WC gives a nanosheet of WNbTeS3 (remark: doubtful) a density of states N(E) averaged over approximately E_F ± 0.4 eV of 0.495 states/eV per atom.
PBE gives the (010) surface plane of ordered In0.2Ga0.4Al0.4As (Cm) (d_slab = 8.2 Å) an electron affinity χ of 4.0 eV.
HSE06@PBE predicts that Ga4PAs3 (Cm) has a calculated minimum vertical band gap of 1.204 eV. Experiment gives Ga4PAs3 (alloy, F-43m) a band gap of 1.72 eV (film, photoluminescence).
PBE gives substitutional Ti on the Nb site in NbTaO5 (P1) (on 1 of 4 sublattice sites) (remark: doubtful) a substitution energy E_sub of 1.3 eV.